Computed values

[rev-vdW-DF2] SnSSe in P3m1: calculated bandgap energy = 0.33 eV; vs experiment: SnSSe (alloy, P-3m1): band gap = 1.59 eV (nanostructure, diffuse reflectance)
[DFT (PBEsol)] TiNbSi4 in F222, -1.6% uniaxial strain along [100]: length of lattice vector a = 4.700 Å, length of lattice vector b = 8.255 Å, lattice parameter c = 8.616 Å, density = 5.029 g/cm³, average nearest-neighbour interatomic distance = 2.533 Å, shortest Si nearest-neighbour distance = 2.516 Å
[DFT (PBE)] ordered RbCl0.8I0.2 in #123, at 0.5 gigapascals: volume per atom = 37.9 Å3/atom
[PET-OMAD-S (machine-learned potential)] ordered MgS0.5Te0.5 in #156: Voigt–Reuss–Hill shear modulus = 11.15 GPa, Hill-averaged Young's modulus = 30.75 GPa, elastic stiffness constant C11 = 61.51 GPa, elastic stiffness constant C12 = 36.80 GPa, elastic stiffness constant C13 = 31.44 GPa, elastic stiffness constant C33 = 60.49 GPa
[DFT (PBE)] NiYB4 in #139: length of lattice vector a = 7.530 Å, lattice parameter c = 8.517 Å; vs experiment: a = 7.535, c = 8.526 Å (298 K)
[PET-OMat-S (machine-learned potential)] Ni2Mn in #139: elastic stiffness constant C44 = 96.69 GPa, polycrystalline Poisson's ratio ν (Hill average) = 0.298, speed of sound (longitudinal, polycrystalline) = 5.112 km/s, shear sound speed (polycrystalline) = 2.741 km/s, elastic-constant Debye temperature TD = 401.8 K
[DFT (PBEsol)] Pb2CuTeO6 in Fm-3m: density = 9.292 g/cm³, average nearest-neighbour interatomic distance = 2.121 Å, length of lattice vector a = 7.945 Å, average Pb-site bond length (12 nearest neighbors) = 2.809 Å
[HSE06@PBE] paraelectric hexagonal GaYO3, at 3 gigapascals: calculated minimum direct band gap = 4.743 eV